DFT results

When MgTi3C (Pm-3m) is calculated with LDA, the formation energy from the elements is -0.36 eV atom⁻¹.
When TlPN2 (No. 227) is calculated with HSE06 (remark: without LO-TO splitting), the top zone-centre optical mode is 1296 cm-1.
We ran PBEsol on BeMg3TeS3 (R3m) and found that its reciprocal of the direction-averaged inverse hole effective mass is 0.696 mₑ, its isotropic shear modulus μ (Hill approximation) is 21.18 GPa, its Hill-averaged Young's modulus is 56.59 GPa, its elastic stiffness coefficient c11 is 89.52 GPa and its elastic stiffness coefficient c12 is 38.80 GPa.
When Rb2KI3 (P-3m1) is calculated with PBEsol, the bulk modulus K is 11 GPa.
Experimentally, Mg0.25Zn0.75O (alloy, wurtzite, P63mc) has a band gap of 3.8 eV (film, 300 K, optical absorption). We ran RS-DDH on MgZn3O4 (No. 65) and found that its calculated smallest valence-to-conduction band gap at the same k-point is 3.486 eV.
When HgZn3Te4 (R3m) is calculated with PET-OMat-S (machine-learned potential), the lattice thermal conductivity at 300 K, averaged over x, y and z is 2.168 W m-1 K-1, the phonon thermal conductivity κ_ph in the plane normal to c at 300 K is 2.678 W m-1 K-1, the c-axis κ_lat at 300 K is 1.150 W m-1 K-1 and the directionally averaged lattice thermal conductivity at 300 K without isotope scattering is 2.206 W m-1 K-1.
When CsBaSrO6I (No. 146) is calculated with SevenNet-0 (machine-learned potential), the bulk modulus K is 50 GPa.
We ran PBEsol on InGaPSb (Pmm2) (+2% biaxial strain in the (100) plane) and found that its volume is 27.6 Å^3/atom.